First-principles data

With HSEsol, we obtain for CdCu2O4 in #88 a theoretical smallest direct gap of 1.607 eV.

With evGW@r²SCAN, we obtain for CSe2 in #64 a theoretical smallest direct gap of 5.373 eV.

With HISS, we obtain for ordered Pb2SnSe2.5Te0.5 in #156 (+1.2% shear, axes [1-100] and [11-20]) a theoretical smallest direct gap of 0.421 eV.

Calculations on BaTi2O5 in Pnma (+1.5% biaxial strain in the (100) plane) with B3PW91 yield a theoretical smallest direct gap of 4.913 eV.

As measured, HfO2 (monoclinic, P21/c) has a smallest direct gap of 5.61 eV (powder, 300 K, diffuse reflectance). With GW (G0W0@HSE06), we obtain for cotunnite HfO2 a theoretical smallest direct gap of 5.212 eV and a median optical excitation energy of 10.85 eV.

Calculations on B2NP in #51 with TASK yield a theoretical smallest direct gap of 1.420 eV.

Calculations on C5H5FIN in #11 (4.5 GPa) with vdW-DF3-opt2 yield a theoretical smallest direct gap of 1.828 eV.

With revPBE0, we obtain for Bi2O2Se in #139 a theoretical smallest direct gap of 2.931 eV.